First-principles data

| compound | space group | system | method | remark | result | measured |
|---|---|---|---|---|---|---|
| cubic NaTaO3 | Pm-3m | +3% biaxial strain in the (001) plane, other dimensions held | DFT (LDA) | without LO-TO splitting | top zone-centre optical mode 579 cm⁻¹ | - |
| MoAsF | R3m | uniaxial ε_[1-100] = +2.25%, ε⊥ = 0 | DFT-HSE06 | - | calculated minimum vertical band gap 2.165 eV | - |
| GeHfO4 | P6_3mc | - | HSE06@PBE | - | calculated band gap 6.3 eV | - |
| PbSnO3 | Pm-3m | in the PbTiO3 lattice | HSEsol | - | calculated band gap 4.0 eV | unstrained PbSnO3 (Fd-3m): band gap 2.8 eV (powder, UV-vis diffuse reflectance) |
| MgCd2Te3 | Imm2 | - | DFT-PBE | - | electron effective mass m* 0.11 m₀ | - |
| Ru9Pt | P-6m2 | at 4.5 GPa | DFT-r2SCAN | - | unit-cell edge length a 2.699 Å; c-axis length 21.40 Å; density ρ 13.59 g/cc; avg. NN distance rNN 2.617 Å; distance from ruthenium to the closest atom in its first coordination shell 2.583 Å; maximum first-shell bond length around ruthenium 2.760 Å | - |
| ordered HgCl0.5I0.5 | I4mm | uniaxial ε_[110] = +3%, ε⊥ = 0 | r2SCAN+D3(BJ) | - | elastic strain energy 2.314 meV atom⁻¹; stress along the uniaxial loading direction (positive for tension) 0.801 GPa | - |
| ordered SnS0.75Se1.25 | Cm | ordering with Cm symmetry, 46% of pairs unlike | PBE+D3(BJ) | - | formation energy -0.4 eV/atom | - |
| ordered GeS0.5Te0.5 | Pm | (001)-plane biaxial strain: -0.8% | DFT-HSE06 | doubtful: the step to a band edge, which was taken from another method's bands, may not hold here | calculated band gap 0.2 eV | - |
| MgH4ZnO4 | P2/m | - | PBE+D3(BJ) | - | G_Hill 37.96 GPa; E_Hill 93.63 GPa; Poisson's ratio (Hill) 0.233 | - |
| rutile HfO2 | P4_2/mnm | under an applied pressure of 12 GPa | DFT-PBE | without LO-TO splitting | top zone-centre optical mode 839 cm⁻¹ | HfO2 (P21/c) at ambient pressure: highest zone-centre phonon 773 cm⁻¹ (Raman scattering) |
| ordered Cd0.5Zn0.5Se | P-4m2 | - | DFT-PBE | - | elastic stiffness coefficient c33 73.46 GPa; elastic stiffness coefficient c44 27.73 GPa; Poisson's ratio (Hill) 0.340; polycrystalline longitudinal elastic wave velocity vl 3.964 km/s; polycrystalline transverse sound velocity 1.951 km/s; θD from elastic constants 217.6 K | - |